First-principles data

## FeCrSc2C4 (P-6m2, hexagonal)
r²SCAN results
shear modulus G: 125 GPa
tensile modulus: 305 GPa

## ZnFe3P4O14 (P2_1/c, monoclinic)
r2SCAN+U results
shear modulus G: 41 GPa
tensile modulus: 110 GPa

## Tl2PoTe3 (C2/m, monoclinic)
r²SCAN results
shear modulus G: 14 GPa
tensile modulus: 34 GPa

## AlInSi2S6 (R3, rhombohedral)
r²SCAN results
shear modulus G: 19 GPa
tensile modulus: 46 GPa

## NiIr (P4/mmm)
r²SCAN results
shear modulus G: 141 GPa
tensile modulus: 363 GPa

## magnesium orthosilicate (Mg2SiO4) (I-4, tetragonal)
r²SCAN results
shear modulus G: 43 GPa
tensile modulus: 113 GPa
experiment: Mg2SiO4 (forsterite, Pnma): shear modulus = 80.5 GPa (298 K, Voigt-Reuss-Hill average); Mg2SiO4 (orthorhombic, Pnma): Young's modulus = 201 GPa (293 K, polycrystal average from single-crystal data)

## Ni5Sr (P6/mmm, hexagonal)
r²SCAN results
shear modulus G: 59 GPa
tensile modulus: 154 GPa

## cubic perovskite SRO
r²SCAN results
shear modulus G: 95 GPa
tensile modulus: 244 GPa
experiment: SrRuO3 (Pnma): shear modulus = 60.1 GPa (sound velocities), Young's modulus = 161 GPa (sound velocities)

## magnesium telluride (MgTe) (P6_422, hexagonal)
r2SCAN+rVV10 results
shear modulus G: 15 GPa
tensile modulus: 39 GPa

## Pb3Se2Cl2 (C2/m)
r2SCAN+rVV10 results
shear modulus G: 9 GPa
tensile modulus: 24 GPa

## Ba3Sc2V2P2O5 (I4/mmm)
r²SCAN results
shear modulus G: 50 GPa
tensile modulus: 128 GPa

## calcium carbonate (CaCO3) (P6_3/mmc, hexagonal)
r²SCAN results
shear modulus G: 18 GPa
tensile modulus: 50 GPa
experiment: CaCO3 (calcite): shear modulus = 32 GPa (298 K, average over crystal directions); CaCO3 (calcite, R-3c): Young's modulus = 85 GPa

## KNbSe2 (R3m)
r2SCAN+rVV10 results
shear modulus G: 42 GPa
tensile modulus: 104 GPa

## Ti7Co5N6 (P4/mmm, tetragonal)
r²SCAN results
shear modulus G: 149 GPa
tensile modulus: 371 GPa

## Ta2TiN2 (R-3m, rhombohedral)
r²SCAN results
shear modulus G: 126 GPa
tensile modulus: 332 GPa

## Al35ScN36 (P3m1, trigonal)
r²SCAN results
shear modulus G: 127 GPa
tensile modulus: 317 GPa